Within DFT (r2SCAN), YCd2BiO6 (R3, rhombohedral) is found to have a lattice constant a of 5.688 Å and a c-axis lattice parameter of 14.89 Å. A substitutional germanium impurity at the sulfur site (Ge_S) (site 4 of 5) in ZnS (Cm, monoclinic) (substitution level 1/20) was studied in DFT (r2SCAN), where its lattice constant a equals 6.582 Å, its unit-cell edge length b equals 3.800 Å, its c-axis lattice parameter equals 15.93 Å, its avg. dopant–NN distance (4 neighbors) equals 2.436 Å and its ΔV_atom/V_atom equals 0.792 %. Within DFT (PBEsol), Pb substituting for Ga in PtNi5Ga2 (I4/mmm) (1 in 8) is found to have a lattice constant a of 5.152 Å, a c-axis lattice parameter of 7.245 Å, an avg. dopant–NN distance (12 neighbors) of 2.657 Å and a ΔV_atom/V_atom of 2.402 %. H3SBr (R3m, rhombohedral) was studied in HSE06+D3, where its lattice constant a equals 5.491 Å, its c-axis lattice parameter equals 9.075 Å, its density equals 2.418 g/cm³, its mean nearest-neighbour distance equals 1.556 Å and its average nearest-neighbor distance around S (CN = 3) equals 1.383 Å. Within DFT (r2SCAN), a substitutional tin impurity at the molybdenum site (Sn_Mo) in MoAl5 (P6322, hexagonal) (substitution level 1/8) is found to have a lattice constant a of 4.892 Å, a c-axis lattice parameter of 8.956 Å, an avg. dopant–NN distance (12 neighbors) of 2.913 Å and a ΔV_atom/V_atom of 2.201 %. Within DFT (r2SCAN), a substitutional lithium impurity at the nickel site (Li_Ni) (next to 2 Co, 2 Mn, 6 Ni and 2 Pd) in MnCoPd3Ni3 (P4mm, tetragonal) (substitution level 1/12) is found to have a lattice constant a of 3.750 Å, a c-axis lattice parameter of 7.306 Å, an avg. dopant–NN distance (12 neighbors) of 2.594 Å and a ΔV_atom/V_atom of 0.347 %. Na3NbSe4 (I-43m, cubic) was studied in hybrid DFT (HSE06), where its lattice constant a equals 7.481 Å, its density equals 3.790 g/cm³, its mean nearest-neighbour distance equals 2.652 Å and its shortest interatomic distance d_min equals 2.405 Å. Within DFT (PBEsol), FeB (Pnma, orthorhombic) is found to have a lattice constant a of 5.320 Å, a unit-cell edge length b of 2.939 Å, a c-axis lattice parameter of 3.958 Å, a density of 7.155 g/cm³, a mean nearest-neighbour distance of 1.955 Å and an average nearest-neighbor distance around Fe (CN = 7) of 2.120 Å. When it is measured, a = 5.51, b = 2.95, c = 4.06 Å (powder, room-temperature XRD, on the paper's own axes) and the density is 6.71 g/cm³ (X-ray density). orthorhombic Co2Si was studied in DFT (r2SCAN), where its lattice constant a equals 4.853 Å, its unit-cell edge length b equals 3.704 Å and its c-axis lattice parameter equals 6.967 Å. Measurements on it find a = 4.906, b = 3.729, c = 7.09 Å (powder, Guinier X-ray diffraction, on the paper's own axes). Ru substituting for Rh (4-fold site) in La2Rh3PtP4 (C222) (1 in 9) was studied in DFT (PBEsol), where its lattice constant a equals 5.920 Å, its unit-cell edge length b equals 5.890 Å, its c-axis lattice parameter equals 9.570 Å, its avg. dopant–NN distance (4 neighbors) equals 2.453 Å and its ΔV_atom/V_atom equals -0.108 %. A substitutional titanium impurity at the palladium site (Ti_Pd) in delta-Pd2Al3 (substitution level 1/18) was studied in DFT (r2SCAN), where its lattice constant a equals 4.234 Å, its c-axis lattice parameter equals 5.177 Å, its avg. dopant–NN distance (11 neighbors) equals 2.733 Å and its ΔV_atom/V_atom equals 1.048 %. Ca substituting for Rb in Rb2KCoH6 (Fm-3m) (1 in 8) was studied in DFT (r2SCAN), where its lattice constant a equals 8.262 Å, its avg. dopant–NN distance (12 neighbors) equals 2.714 Å and its ΔV_atom/V_atom equals -3.451 %. Within DFT (r2SCAN), ZrNb3O6 (R-3) is found to have a lattice constant a of 8.179 Å and a c-axis lattice parameter of 14.56 Å. Within DFT (r2SCAN), Mg2YPd3 (P4/mmm, tetragonal) is found to have a lattice constant a of 3.294 Å and a c-axis lattice parameter of 9.784 Å. Within hybrid DFT (HSE06), Ba3Si2As4 (C2/c) is found to have a lattice constant a of 9.606 Å, a unit-cell edge length b of 17.56 Å, a c-axis lattice parameter of 7.766 Å, a density of 4.621 g/cm³, a mean nearest-neighbour distance of 2.676 Å and a lattice angle β of the conventional cell of 122.6 °. When it is measured, a = 9.538, b = 17.425, c = 7.701 Å (structure determination, on the paper's own axes). Within DFT (PBEsol), a substitutional iodine impurity at the tellurium site (I_Te) (site 2 of 2) in Ge7S3Se2Te2 (P1, triclinic) (substitution level 1/4) is found to have a lattice constant a of 3.951 Å, a unit-cell edge length b of 8.853 Å, a c-axis lattice parameter of 9.992 Å, an avg. dopant–NN distance (6 neighbors) of 3.043 Å and a ΔV_atom/V_atom of 0.581 %. Within DFT (r2SCAN), a substitutional carbon impurity at the phosphorus site (C_P) (next to 3 Al and 1 In) in InAl3P3As (Amm2, orthorhombic) (substitution level 1/12) is found to have a lattice constant a of 3.875 Å, a unit-cell edge length b of 7.938 Å, a c-axis lattice parameter of 11.23 Å, an avg. dopant–NN distance (4 neighbors) of 2.056 Å and a ΔV_atom/V_atom of -3.311 %. Within DFT (r2SCAN), Pb4S2SeTe (P4mm) is found to have a lattice constant a of 4.371 Å, a c-axis lattice parameter of 12.53 Å, a density of 7.625 g/cm³, a mean nearest-neighbour distance of 2.912 Å and an average nearest-neighbor distance around Pb (CN = 6) of 3.112 Å. Within DFT (r2SCAN), Ru4Ge3Si3 (C2, monoclinic) is found to have a lattice constant a of 7.939 Å, a unit-cell edge length b of 8.077 Å and a c-axis lattice parameter of 9.040 Å. Pt2NiCuAl6 (Cm) was studied in DFT (r2SCAN), where its lattice constant a equals 12.34 Å, its unit-cell edge length b equals 4.154 Å and its c-axis lattice parameter equals 7.231 Å. Within DFT (r2SCAN), AuAg3 (I4/mmm, tetragonal) is found to have a lattice constant a of 4.106 Å and a c-axis lattice parameter of 8.227 Å. A substitutional thallium impurity at the lead site (Tl_Pb) in Pb2Sn2S3Se (R-3m, rhombohedral) (substitution level 1/8) was studied in DFT (r2SCAN), where its lattice constant a equals 4.199 Å, its c-axis lattice parameter equals 41.21 Å, its avg. dopant–NN distance (6 neighbors) equals 3.116 Å and its ΔV_atom/V_atom equals -0.318 %. A substitutional carbon impurity at the nitrogen site (C_N) in Ba2NH (P-3m1, trigonal) (substitution level 1/9) was studied in DFT (r2SCAN), where its lattice constant a equals 3.927 Å, its c-axis lattice parameter equals 6.943 Å, its avg. dopant–NN distance (6 neighbors) equals 2.812 Å and its ΔV_atom/V_atom equals 0.835 %. V2AlN (P63/mmc) was studied in DFT (r2SCAN), where its lattice constant a equals 2.845 Å and its c-axis lattice parameter equals 13.13 Å.